| Crystal | Space group | Case | Functional | Remark | Result | measured |
|---|---|---|---|---|---|---|
| MnP-type vanadium(II) sulfide | - | - | DFT (PBEsol) | - | lattice constant a 5.769 Å; lattice constant b 3.150 Å; lattice constant c 5.717 Å; density 5.306 g/cm³; mean distance to the nearest neighbour 2.304 Å | a = 5.854, b = 3.31, c = 5.825 Å (diffraction, on the paper's own axes); VS (phase not stated): density 4.89 g/cm³ |
| Ga2PSb | Pmc2_1 | - | r2SCAN meta-GGA | - | volume 24 Å³/atom | - |
| Zn4MgSeTe4 | Imm2 | +2.4% uniaxial deformation along [001] | HSE06 hybrid DFT | - | calculated band gap 2.2 eV | - |
| PdCu4 | I4/m | - | r2SCAN meta-GGA | - | energy of formation -0.1 eV/atom | - |
| TaTiSi2 | Amm2 | - | HSE06 hybrid DFT | - | lowest optical phonon at the zone centre (negative if imaginary) 154.9 cm⁻¹ | - |
| BaHgSbH | P4/nmm | - | PET-MAD-S 1.6 (machine-learned potential) | - | lowest optical phonon at the zone centre (negative if imaginary) 46.19 cm⁻¹ | - |
| Mo3V3Sb2 | R32 | - | PET-OMat-S (machine-learned potential) | - | elastic constant C44 100.0 GPa; Poisson's ratio (Hill average) 0.288; longitudinal speed of sound in a polycrystal 5.975 km/s; transverse speed of sound in a polycrystal 3.263 km/s; elastic Debye temperature 431.8 K | - |
| CuTa | P-6m2 | lattice parameters set to TaAl values | DFT (PBEsol) | - | resistivity times mean free path, ρλ (in the basal plane) 11.86 10⁻¹⁶ Ω m²; resistivity times mean free path, ρλ (along c) 11.28 10⁻¹⁶ Ω m² | - |
| Al2CuSc3 | P4/mmm | - | SevenNet-l3i5 (machine-learned potential) | - | elastic constant C44 42.85 GPa; Poisson's ratio (Hill average) 0.364; longitudinal speed of sound in a polycrystal 5.607 km/s; transverse speed of sound in a polycrystal 2.591 km/s; elastic Debye temperature 326.8 K | - |
| Ca3AlAsO3 | P63/mmc | - | r2SCAN meta-GGA | - | volume 20 Å³/atom | - |
| TbNaO2 | I4_1/amd | -0.5% isotropic strain within the (001) plane | HISS | - | calculated band gap 5.8 eV | - |
| Ir4Fe | I4/m | - | SOGGA | not the ground state | net moment 0.5 μB/atom | - |
| TiOsP | P-62m | - | r2SCAN meta-GGA | - | density of states within about 0.2 eV of the Fermi level 0.669 states/eV per atom | - |
| zirconium monogermanide | Fm-3m | - | DFT (PBEsol) | - | energy of formation -0.8 eV/atom | - |
| Cs2Al2Sb2S | C2/m | - | LDA (VWN) | - | calculated band gap 0.8 eV | - |
| diindium trisulfide | Imm2 | +2% uniaxial deformation along [100] | r2SCAN meta-GGA | - | volume 27 Å³/atom | unstrained In2S3 (R-3c): volume 21.83 Å³/atom (diffraction) |